Calculated properties

Calculations on the (1 1 1) surface of cubic Co3Au (Pm-3m) (8.4 Å thin film) with PBEsol (remark: doubtful) yield an electronic density of states near the Fermi level (within about 0.2 eV) of 0.933 states/eV per atom and a degree of spin polarisation around E_F of -60.04 %.

With r2SCAN, we obtain for the (11-20) surface of YTeCl (P63mc) (8.5 Å film) a valence band maximum below the vacuum level of 5.56 eV.

With PBEsol, we obtain for a neutral Sn-on-Nb antisite in A15 Nb3Sn (Pm-3n) (32-atom cell) an electronic density of states near the Fermi level (within about 0.4 eV) of 0.841 states/eV per atom.

Calculations on the point defect Zn_Ga (6-fold site) in monoclinic ordered In0.5Ga0.5Sb (Cm) (1 out of 8) with r2SCAN yield an electronic density of states near the Fermi level (within about 0.4 eV) of 0.359 states/eV per atom.

With PET-OMAD-S (machine-learned potential), we obtain for the (110) surface of Ru2ZnSi (P4/mmm) (8.2 Å film) a γ_surf of 1.99 J/m^2.

Calculations on orthorhombic ordered NbAs0.5P0.5 (Imm2) with PET-OMat-S (machine-learned potential) yield an atomic volume of 17.0 A^3/atom.

With PBE+D3(BJ), we obtain for monoclinic HfSn2S4Se2 (Cm) a directionally averaged hole effective mass (harmonic mean) of 0.521 m₀.

Calculations on the (010) surface of TaVF (Cm) (7.6 Å film) with LDA yield a workfunction of 3.99 eV.

Calculations on orthorhombic Co2P with PBEsol yield a formation energy from the elements of -0.63 eV atom⁻¹. Experimentally, Co2P (Pnma) has a formation enthalpy of -187.4 kJ/mol (rhomb, 298 K).

Calculations on the point defect Cl_Te (site 5 of 5) in triclinic ordered Mg0.4Cd0.6Te (P1) (1 out of 15) with PBE (remark: doubtful: the moment doesn't fit the electron count, so bands are partly filled on this k-mesh) yield a M_tot per cell of 0.553 Bohr magnetons and a largest local magnetic moment (spin contribution) of 0.035 Bohr magnetons.

Calculations on the (0 1 0) surface of monoclinic ordered Bi2S1.5Te1.5 (Cm) (8.4 Å thin film) with RPBE+D3 (remark: doubtful: it includes the strain energy of another functional's geometry) yield a γ_surf of 0.48 J/m^2.

Calculations on tetragonal SrSnO3 (I4/mcm) with PBE yield a calculated energy gap of 1.58 eV. As measured, SrSnO3 (orthorhombic perovskite, Pnma) has a band gap of 4.27 eV (indirect).

With PBE, we obtain for the (11-20) surface of Pb2SSe (R-3m) (8.5 Å film) an electron affinity χ of 3.28 eV.

Calculations on a sheet of Hf3S5Se (R3) (1 layer) with PBEsol yield a valence band maximum below the vacuum level of 6.21 eV.

Calculations on TiNbC2 (R-3m) with PBEsol yield a formation energy from the elements of -0.81 eV atom⁻¹.

With WC, we obtain for the (0 0 1) surface of tetragonal CoCu2 (I4/mmm) (22.5 Å thin film) (remark: doubtful: it includes the strain energy of another functional's geometry) a γ_surf of 1.82 J/m^2.

With PBEsol, we obtain for a neutral Se-on-S antisite (site 3 of 3) in Pb6S5Se (P2/m) (24-atom cell, from the pure elements) a formation enthalpy of 0.06 eV.

With optB88-vdW, we obtain for a two-dimensional crystal of orthorhombic Ge2NBr (Pmn21) (N = 2 layers) a calculated energy gap of 1.06 eV.

Calculations on the point defect Cd_Al in a sheet of AlCl3 (1 out of 8) with PBE yield a workfunction of 7.73 eV.

With PBE, we obtain for the (10-10) surface of trigonal TiMoN2 (P-3m1) (7.4 Å thin film) a γ_surf of 1.96 J/m^2.

Calculations on the (11-20) surface of hexagonal WMo2N3 (P-6m2) (7.1 Å thin film) with PBEsol yield an electronic density of states near the Fermi level (within about 0.2 eV) of 0.610 states/eV per atom.

Calculations on a two-dimensional crystal of 1T-TaSe2 (P-3m1) (N = 3 layers) with r2SCAN yield an electronic density of states near the Fermi level (within about 0.2 eV) of 0.481 states/eV per atom.

Calculations on Ba2CuO3 (Immm) with LDA+U yield an electronic density of states near the Fermi level (within about 0.2 eV) of 0.119 states/eV per atom.

Calculations on NbPSe (C2/m) with PBEsol yield an atomic volume of 17.0 A^3/atom. As measured, NbPSe (Immm) has a volume of 17.15 Å³/atom (diffraction).

Calculations on the (11-20) surface of rhombohedral ScTaC2 (R-3m) (6.4 Å thin film) with PBEsol yield an electronic density of states near the Fermi level (within about 0.2 eV) of 0.188 states/eV per atom.

Calculations on the (001) surface of InBi (P4/nmm) (9.7 Å film) with PW91 yield a workfunction of 4.36 eV.

Calculations on tetragonal ordered Hg0.5Zn0.5Te (P-4m2) with PBEsol yield a cell length a of 4.441 angstrom and a cell length c of 6.307 angstrom.

With PBEsol, we obtain for the (1 0 0) surface of monoclinic MgSiO3 (C2/m) (15.5 Å thin film) a γ_surf of 1.13 J/m^2.

With SevenNet-l3i5+D3(BJ) (machine-learned potential), we obtain for rhombohedral HfSSe (R3m) an atomic volume of 22.8 A^3/atom.

With PBE, we obtain for the point defect I_Se in monoclinic PdSeS (P21/c) (1 out of 8) (remark: doubtful: it includes the strain energy of another functional's geometry) a substitution energy of 0.84 eV.

Calculations on the point defect C_N (site 1 of 3) in rhombohedral YSc4N5 (R-3m) (1 out of 15) with HSE03 yield a calculated largest energy gap near the Fermi level of 0.295 eV and a calculated E_LUMO − E_HOMO of 0.000 eV.

With PBE, we obtain for the (010) surface of PdSn (Pnma) (7.8 Å film) an electronic density of states near the Fermi level (within about 0.4 eV) of 0.459 states/eV per atom.